Calculated properties

Lu$_{11}$Y$_{5}$O$_{24}$ (space group C2) was studied in DFT-HSE06, where its electronic permittivity equals 3.60, its refractive index equals 1.90, its birefringence equals 0.001, its reflectance below the gap equals 0.096 and its electronic polarisability equals 62.9 Å³ per formula unit.

Within r2SCAN+U and HSE06, ZnMnSi$_{2}$O$_{6}$ (space group C2/c) is found to have an electronic permittivity of 2.92, an ionic permittivity of 4.49, a refractive index of 1.71, a birefringence of 0.044, a reflectance below the gap of 0.069 and an electronic polarisability of 10.8 Å³ per formula unit.

Measurements on LiFePO4 (triphylite, Pnma) find a refractive index of 1.7 (at 589 nm, middle principal value) and a size of the birefringence of 0.008. β-LiFePO$_{4}$ was studied in r2SCAN+U and HSE06, where its electronic permittivity equals 2.97, its ionic permittivity equals 5.91, its refractive index equals 1.72, its birefringence equals 0.026, its reflectance below the gap equals 0.071 and its electronic polarisability equals 6.72 Å³ per formula unit.

Within DFT-HSE06, Ba$_{4}$SrF$_{10}$ (space group I4/m) is found to have an electronic permittivity of 2.19, a refractive index of 1.48, a birefringence of 0.000, a reflectance below the gap of 0.037 and an electronic polarisability of 19.4 Å³ per formula unit.

Er$_{3}$O$_{2}$F$_{5}$ (space group Pnma) was studied in DFT-r2SCAN, where its electronic permittivity equals 2.91, its ionic permittivity equals 8.93, its refractive index equals 1.71, its birefringence equals 0.047, its reflectance below the gap equals 0.068 and its electronic polarisability equals 11.5 Å³ per formula unit.

Within DFT-r2SCAN, Cs$_{2}$HgF$_{4}$ (space group I4/mmm) is found to have an electronic permittivity of 2.55, an ionic permittivity of 7.83, a refractive index of 1.60, a birefringence of 0.024, a reflectance below the gap of 0.053 and an electronic polarisability of 12.8 Å³ per formula unit.

BaMoF5 (space group C2/c) was studied in r2SCAN+U and HSE06, where its electronic permittivity equals 2.15, its ionic permittivity equals 3.27, its refractive index equals 1.47, its birefringence equals 0.013, its reflectance below the gap equals 0.036 and its electronic polarisability equals 9.08 Å³ per formula unit.

Within r2SCAN and r2SCAN+rVV10, CaSn$_{2}$N$_{2}$ (space group R$\bar{3}$m) is found to have an electronic permittivity of 8.52, an ionic permittivity of 7.99, a refractive index of 2.92, a birefringence of 0.527, a reflectance below the gap of 0.240 and an electronic polarisability of 15.6 Å³ per formula unit.

Li$_{5}$NCl$_{2}$ (space group R$\bar{3}$m) was studied in DFT-r2SCAN, where its electronic permittivity equals 3.38, its ionic permittivity equals 6.39, its refractive index equals 1.84, its birefringence equals 0.021, its reflectance below the gap equals 0.087 and its electronic polarisability equals 11.4 Å³ per formula unit.

Na$_{2}$MnP$_{5}$O$_{15}$ (space group P2$_{1}$/m) was studied in DFT-HSE06, where its electronic permittivity equals 2.47, its refractive index equals 1.57, its birefringence equals 0.032, its reflectance below the gap equals 0.049 and its electronic polarisability equals 23.5 Å³ per formula unit.

Within DFT-r2SCAN, Sr$_{2}$Ti$_{7}$O$_{16}$ (space group R$\bar{3}$) is found to have an electronic permittivity of 6.22, an ionic permittivity of 91.9, a refractive index of 2.49, a birefringence of 0.079, a reflectance below the gap of 0.183 and an electronic polarisability of 40.7 Å³ per formula unit.

Within r2SCAN and r2SCAN+rVV10, CHKN4O (space group P21/c) is found to have an electronic permittivity of 2.48, an ionic permittivity of 1.87, a refractive index of 1.58, a birefringence of 0.240, a reflectance below the gap of 0.050 and an electronic polarisability of 7.74 Å³ per formula unit.

Within DFT-r2SCAN, ZrCuSiAs-type LaZnAsO (space group P4/nmm) is found to have an electronic permittivity of 8.84, an ionic permittivity of 15.3, a refractive index of 2.97, a birefringence of 0.406, a reflectance below the gap of 0.247 and an electronic polarisability of 13.2 Å³ per formula unit.

Sr$_{2}$SnMoO$_{6}$ (space group P2$_{1}$/c) was studied in DFT-HSE06, where its electronic permittivity equals 4.35, its refractive index equals 2.09, its birefringence equals 0.059, its reflectance below the gap equals 0.124 and its electronic polarisability equals 16.5 Å³ per formula unit.

K$_{3}$Ag$_{3}$As$_{2}$ (space group R$\bar{3}$m) was studied in r2SCAN and r2SCAN+rVV10, where its electronic permittivity equals 7.48, its ionic permittivity equals 4.33, its refractive index equals 2.73, its birefringence equals 0.388, its reflectance below the gap equals 0.216 and its electronic polarisability equals 35.1 Å³ per formula unit.

Measurements on LaPO4 (P21/c) find a refractive index of 1.785 (monazite, at 589 nm, least principal value). Within DFT-HSE06, LaPO$_{4}$ (space group P2$_{1}$/c) is found to have an electronic permittivity of 3.18, a refractive index of 1.78, a birefringence of 0.057, a reflectance below the gap of 0.079 and an electronic polarisability of 7.75 Å³ per formula unit.

Sr$_{10}$(PO$_{4}$)$_{6}$S (space group P$\bar{3}$) was studied in DFT-r2SCAN, where its electronic permittivity equals 2.86, its ionic permittivity equals 8.56, its refractive index equals 1.69, its birefringence equals 0.006, its reflectance below the gap equals 0.066 and its electronic polarisability equals 55.1 Å³ per formula unit.

Within r2SCAN and r2SCAN+rVV10, CuAuGa$_{2}$Te$_{4}$ (space group I$\bar{4}$) is found to have an electronic permittivity of 13.4, an ionic permittivity of 2.36, a refractive index of 3.66, a birefringence of 0.008, a reflectance below the gap of 0.326 and an electronic polarisability of 43.4 Å³ per formula unit.

Within r2SCAN and r2SCAN+rVV10, MgCd$_{4}$Se$_{5}$ (space group R3m) is found to have an electronic permittivity of 5.95, an ionic permittivity of 3.10, a refractive index of 2.44, a birefringence of 0.023, a reflectance below the gap of 0.175 and an electronic polarisability of 41.5 Å³ per formula unit.

Na2SrV4O12 (space group P4/nbm) was studied in DFT-HSE06, where its electronic permittivity equals 3.14, its refractive index equals 1.77, its birefringence equals 0.131, its reflectance below the gap equals 0.078 and its electronic polarisability equals 27.6 Å³ per formula unit.

Within DFT-r2SCAN, KY(SeO$_{3}$)$_{2}$ (space group Pnma) is found to have an electronic permittivity of 2.96, an ionic permittivity of 5.54, a refractive index of 1.72, a birefringence of 0.105, a reflectance below the gap of 0.070 and an electronic polarisability of 15.8 Å³ per formula unit.

Measurements on LuTaO4 (P2/c) find an electronic permittivity of 4.18 (M'-type fergusonite, P2/a, ceramic, 300 K, infrared reflectivity fit). M'-LuTaO$_{4}$ (space group P2/c) was studied in DFT-r2SCAN, where its electronic permittivity equals 4.40, its ionic permittivity equals 13.7, its refractive index equals 2.10, its birefringence equals 0.082, its reflectance below the gap equals 0.126 and its electronic polarisability equals 9.06 Å³ per formula unit.

Within DFT-HSE06, Y$_{2}$VO$_{5}$ (space group C2/c) is found to have an electronic permittivity of 3.79, a refractive index of 1.95, a birefringence of 0.077, a reflectance below the gap of 0.103 and an electronic polarisability of 12.9 Å³ per formula unit.

Within r2SCAN and r2SCAN+rVV10, BaAl$_{2}$S$_{4}$ (space group Cccm) is found to have an electronic permittivity of 4.12, an ionic permittivity of 3.28, a refractive index of 2.03, a birefringence of 0.069, a reflectance below the gap of 0.116 and an electronic polarisability of 21.5 Å³ per formula unit.